Calculated properties

formula & space group & case & functional & remark & result & measured \\
\hline
Na7W & Pm-3 & - & PET-OMAD-S (machine-learned potential) & - & enthalpy of mixing ΔH_mix with respect to pure Pm-3n sodium and Pm-3n tungsten 870.4 meV atom⁻¹ & - \\
ZrHf2TiO8 & P-1 & - & DFT (PBE) & - & mixing energy relative to ZrTi3O8 and ZrHf3O8 in the C2/m structure 12.16 meV atom⁻¹ & - \\
In3PAs2 & Imm2 & (010) surface, 19.0 Å film & WC & - & calculated minimum direct band gap 0.579 eV & bulk In3PAs2 (alloy, F-43m): band gap 0.7 eV (0 K, transmission edge and photoluminescence) \\
orthorhombic silver(I) sulfide(010) slab & Cmcm, No. 63 & thickness t = 14.8 Å & HSE06@PBE & - & valence band maximum below the vacuum level 6.29 eV & - \\
IrCu5Al4 & C2/m & (010) surface, 6.0 Å film & r2SCAN meta-GGA & - & N(E) within ~0.2 eV of E_F 0.399 states/eV per atom & - \\
tetragonal ZrMoTe8 & P422, No. 89 & - & DFT (PBE) & - & N(E) within ~0.4 eV of E_F 0.336 states/eV per atom & - \\
ZrSiS & P4/nmm & (100) surface, 12.4 Å film & DFT (PBEsol) & doubtful: it includes the strain energy of another functional's geometry & specific surface energy 1.79 J/m² & - \\
tetragonal CuZr2(001) slab & - & thickness t = 5.5 Å & DFT-LDA & - & electron work function 4.06 eV & - \\
Pb4SnTe5 & C2/m & neutral Sn-on-Pb antisite (site 1 of 2), 30-atom cell & HSE06@PBE & - & calculated largest energy gap near the Fermi level 0.674 eV; calculated energy of the lowest unoccupied state relative to the highest occupied state 0.674 eV & Pb0.8Sn0.2Te (alloy, Fm-3m): band gap 0.21 eV (300 K, p-type, near-surface region, from extrapolation of capacitance curve, electrolyte capacitance-voltage) \\
LaBO3 & Pnma & (010) surface, 10.2 Å film & DFT (PBEsol) & - & mean nearest-neighbour (NN) spacing 1.571 Å; slab thickness d between the centres of the outermost atoms 9.714 Å; minimum distance between any two atoms 1.341 Å & - \\
orthorhombic NbWMo(010) slab & Fmm2, No. 42 & thickness t = 9.1 Å & DFT (PBE) & - & specific surface energy 2.75 J/m² & - \\
trigonal PbSiGe2 & P3m1, No. 156 & neutral point defect V_Ge (next to 1 Pb and 3 Si), 32-atom supercell, referenced to the pure elements & r2SCAN meta-GGA & - & E_f 0.89 eV & - \\
FePd & P-6m2 & - & MEAM (force field) & - & bulk modulus 172 GPa & - \\
BiSbTe3 & R3m & sheet, 1 layer & r2SCAN+D4 & doubtful & CBM depth below vacuum 4.25 eV & - \\
In2PAs & R3m & (11-20) surface, 10.6 Å film & HSE06 hybrid DFT & - & valence band maximum below the vacuum level 5.41 eV & - \\
tetragonal In2AgSn & P4/mmm, No. 123 & - & PW91 & - & N(E) within ~0.2 eV of E_F 0.444 states/eV per atom & - \\